First-principles data

The (110) surface of Ni3Sn4 [C2/m] (7.7 Å film) was studied in PBE, where its calculated E_g equals 0.0 eV. Experiment gives bulk Ni3Sn4 (C2/m) a band gap of 0 eV (metallic, no gap). the (010) Be3ZnO4 surface [Amm2, orthorhombic] (film 6.8 angstroms in thickness) was studied in LDA, where its electron affinity χ equals 4.3 eV. The (100) surface of Sr2MgWO6 [I4/m] (5.5 Å film) was studied in LDA, where its calculated E_g equals 2.7 eV. Measurements on bulk Sr2MgWO6 (I4/m) find an optical gap of 3.6 eV (at room temperature, from the onset of optical absorption). Within PBEsol, the (010) Ga5AlP6 surface [Cm, monoclinic] (film 11.5 angstroms in thickness) is found to have an ionisation energy of 5.4 eV. Al5Sb2PAs2 [Cm] was studied in PBE (remark: doubtful: it includes the strain energy of another functional's geometry), where its E_form equals -0.4 eV atom⁻¹. Within MACE-MPA-0 (machine-learned potential), the (10-10) WMo2 surface [P-3m1, trigonal] (film 3.8 angstroms in thickness) is found to have a surface energy per unit area of 2.9 J m⁻². Within PBEsol, the (010) surface of Sb2SeTe2 [C2/m] (8.4 Å film) is found to have a surface energy per unit area of 0.4 J m⁻². Within PBE, the (11-20) ordered Ge0.25Si0.75 surface [R3m, rhombohedral] (d_slab = 3.9 Å, hydrogen termination) is found to have an electron affinity χ of 2.9 eV. the (100) In2AlAs3 surface [I-4m2, tetragonal] (film 8.5 angstroms in thickness) was studied in RPBE+D3 (remark: doubtful: it includes the strain energy of another functional's geometry), where its surface energy per unit area equals 0.7 J m⁻². Within PBEsol, the (11-20) HgGaAlO4 surface [R3m, rhombohedral] (film 7.8 angstroms in thickness) is found to have an ionisation energy of 6.7 eV. the (110) zinc-blende ZnS surface [F-43m, cubic] (film 11.4 angstroms in thickness) was studied in LDA, where its electron affinity χ equals 3.8 eV. Experiment gives it an electron affinity of 3.8 eV ((110) face, photoemission ionisation energy minus band gap). The (001) surface of PdNi2 [C2/c] (4.2 Å film) was studied in vdW-DF, where its D(E) averaged from about 0.2 eV below to about 0.2 eV above E_F equals 1.816 states/eV per atom, its degree of spin polarisation around E_F equals -77.85 % and its largest atomic spin magnetic moment equals 0.784 Bohr magnetons. Within rSCAN, TaMoS3Se [P3m1, trigonal] (remark: doubtful) is found to have a D(E) averaged from about 0.4 eV below to about 0.4 eV above E_F of 0.335 states/eV per atom. Within PBE, the (11-20) TaNbC surface [P3m1, trigonal] (film 6.3 angstroms in thickness) is found to have a D(E) averaged from about 0.2 eV below to about 0.2 eV above E_F of 0.942 states/eV per atom. Within HSE06, ordered InBr0.5I0.5 [Amm2, orthorhombic] is found to have a calculated minimum vertical band gap of 1.388 eV. cubic perovskite SrHfO3 was studied in PBE, where its calculated largest spacing between adjacent energy levels near the Fermi level equals 3.739 eV and its calculated highest occupied to lowest unoccupied eigenvalue gap equals 3.739 eV. Experiment gives it a band gap of 6.1 eV (cubic perovskite). Within revPBE, the Si(Al) defect in Ag2Cu2Al [R3m, rhombohedral] (25% Si-doped) is found to have a D(E) averaged from about 0.4 eV below to about 0.4 eV above E_F of 0.286 states/eV per atom. Within r2SCAN, W3CrMo2N6 [R3, rhombohedral] is found to have an E_form of -0.4 eV atom⁻¹. A neutral Zr vacancy in ZrTiO4 [I41/a] (24-atom cell, from the pure elements) was studied in PBEsol, where its E_form equals 16.4 eV. zinc-blende GaP [F-43m] was studied in WC, where its calculated E_g equals 1.5 eV. As measured, it has a band gap of 2.25 eV (zincblende, indirect). Bi substituting for W (next to 6 Se) in W2Mo2S3Se5 [P3m1] (1 in 6) was studied in revPBE, where its calculated highest occupied to lowest unoccupied eigenvalue gap equals 0.000 eV. the (100) rutile GeO2 surface [P4_2/mnm, tetragonal] (film 8.9 angstroms in thickness) was studied in HSE06@PBE, where its calculated E_g equals 3.9 eV. When bulk GeO2 (rutile, P42/mnm) is measured, the band gap is 4.68 eV. The (110) surface of zinc-blende FeN [F-43m] (16.2 Å film) was studied in RPBE (remark: doubtful: it includes the strain energy of another functional's geometry), where its surface energy per unit area equals 1.6 J m⁻². The (010) surface of Si2N2O [Cmc21] (11.0 Å film) was studied in LDA, where its electron affinity χ equals 3.8 eV.